## Si4GeC3 (P-43m), -0.8% biaxial strain in the (001) plane
HSE03 results
mean atomic volume: 12.5 Å3/atom

## KCoSe2 (R3m)
GGA-PBEsol results
mean atomic volume: 20.6 Å3/atom

## Ba3Y (P4/mmm)
GGA-PBEsol results
mean atomic volume: 49.1 Å3/atom

## CdGeN2 (I-42d), -0.8% biaxial strain in the (001) plane
GGA-PBEsol results
mean atomic volume: 13.0 Å3/atom

## HgCdSTe (R3m)
r²SCAN results
mean atomic volume: 30.5 Å3/atom

## VO2(R), -0.75% biaxial strain in the (110) plane
HSE results
mean atomic volume: 9.6 Å3/atom
expt.: unstrained VO2 (P42/mnm): volume 9.77 Å³/atom (diffraction)

## WMo3N4 (P3m1)
HISS+SOC results
remark: doubtful: the cell isn't fully relaxed
mean atomic volume: 11.4 Å3/atom

## Ba2Zn4Bi3P (C222)
r²SCAN results
mean atomic volume: 26.4 Å3/atom

## otavite (CdCO3) (R-3c), at 1.5 GPa
r²SCAN results
mean atomic volume: 11.4 Å3/atom
expt.: CdCO3 (R-3c) at ambient pressure: volume 11.39 Å³/atom (diffraction)

## KTlPb2Cl6 (R3)
GGA-PBEsol results
mean atomic volume: 32.6 Å3/atom

## SnGeSeTe (P21/m), +1% uniaxial strain along [010]
LDA results
mean atomic volume: 26.5 Å3/atom

## Ta2Nb2CN (P3m1), +1% biaxial strain in the (0001) plane
HSE results
mean atomic volume: 13.8 Å3/atom

## AgInSTe (I212121)
GGA-PBEsol results
mean atomic volume: 28.0 Å3/atom

## Bi3O4Br (P4/mmm)
r²SCAN+D4 results
mean atomic volume: 17.9 Å3/atom
expt.: Bi3O4Br (Pnna): volume 19.23 Å³/atom (diffraction)

## Rb2Zn2PAs (P-6m2)
WC results
mean atomic volume: 26.6 Å3/atom

## Hf4Al (I4/m)
r²SCAN-L results
mean atomic volume: 20.9 Å3/atom

## delafossite ScCuO2 (R-3m), -0.8% uniaxial strain along [1-100]
GGA-PBEsol results
mean atomic volume: 12.5 Å3/atom
expt.: unstrained ScCuO2 (R-3m): volume 12.75 Å³/atom (diffraction)

## BaMnRhP2 (I-4m2)
MACE-MPA-0 (machine-learned potential) results
mean atomic volume: 19.9 Å3/atom

## HgCd3S2Se2 (R3m)
OFR2 results
mean atomic volume: 26.8 Å3/atom

## BeAg2TiSe4 (I-4)
GGA-PBEsol results
mean atomic volume: 22.5 Å3/atom

## W2CoRh (Pmm2)
BEEF-vdW results
mean atomic volume: 14.2 Å3/atom

## Ga3AlPSb3 (R3m)
GGA-PBEsol results
mean atomic volume: 26.5 Å3/atom

## YAgTe2 (P-421m)
optB88-vdW results
mean atomic volume: 30.1 Å3/atom

## Ti2CAs (R3m)
HSE results
mean atomic volume: 13.0 Å3/atom